Computed values

Q: What does DFT-PBEsol give for a (001)-oriented slab of cadmium(II) oxide (CdO) (≈12 Å thick, Cd → Sr substitution at the outermost Cd sites)?
A: The conduction band minimum below the vacuum level is 2.34 eV.

Task: estimate the WC result for a neutral As vacancy (site 3 of 3) in In2Ga3As3Sb2 in Cm (30-atom cell, from the pure elements) (remark: doubtful: it includes the strain energy of another functional's geometry).
Answer: energy of formation 1.43 eV

As measured, LiNbO3 (R3c) has an electron affinity of 1.5 eV.
Task: estimate the DFT-PBE result for the ferroelectric LN (112̄0) surface (film thickness 10.3 Å).
Answer: conduction band minimum below the vacuum level 3.82 eV

As measured, TiO2 (rutile, P42/mnm) has an electron affinity of 3.9 eV (approximate).
Task: estimate the DFT-r2SCAN result for the brookite titania (010) surface in Pbca, orthorhombic (film thickness 9.3 Å).
Answer: conduction band minimum below the vacuum level 5.20 eV

Q: What does DFT (LDA) give for a (100)-oriented slab of NaAlSi (≈8 Å thick, Al → Tl substitution at the outermost Al sites)?
A: The ⟨dNN⟩ is 2.699 Å, the out-of-plane distance between the outermost atoms is 6.750 Å and the substituent–host NN distance in the slab is 2.636 Å.

Experiment gives bulk ZrO2 (phase not stated) a band gap of 5.8 eV.
Task: estimate the HSE06@PBE result for the rutile-type zirconium dioxide (001) surface (film thickness 4.9 Å).
Answer: computed band gap 4.36 eV

In experiments on Rb2S (Fm-3m), the volume is 37.31 Å³/atom (diffraction).
Q: What does PET-OMat-S (machine-learned potential) give for Rb2S in Pnma?
A: The average volume per atom is 36.6 Å³ per atom.

Experimentally, Ga0.6In0.4As (alloy, F-43m) has a band gap of 0.9 eV (polycrystal, direct, n-type, extrapolated to 0 K, optical absorption).
Task: estimate the PBE+D3 result for In₂Ga₃As₅ in C2, monoclinic (remark: doubtful: the gap is so narrow that the bands may be crossed or inverted).
Answer: computed smallest valence-to-conduction band gap at the same k-point 0.043 eV

Q: What does MACE-MPA-0 (machine-learned potential) give for the (110) surface of HZO (HfZrO₄) in I4₁/a, tetragonal (film thickness 7.1 Å)?
A: The surface energy σ is 0.89 J/m^2.

Task: estimate the DFT-PBE result for Ni₁₂Ge₂AlSi in I4/mmm, tetragonal (remark: doubtful).
Answer: mean density of states in a window of roughly ±0.4 eV centred on EF 0.659 states/eV per atom and spin polarisation in the vicinity of the Fermi level -7.03 %

Q: What does DFT (LDA) give for a 2D sheet of alpha-lead monoxide (2-layer-thick film)?
A: The IP is 4.59 eV.

Task: estimate the WC result for a neutral As-on-Sb antisite defect (site 4 of 5) in In₃Al₃AsSb₅ in Pm, monoclinic (24-atom cell, chemical potentials of the pure elements) (remark: doubtful: it includes the strain energy of another functional's geometry).
Answer: energy of formation -0.40 eV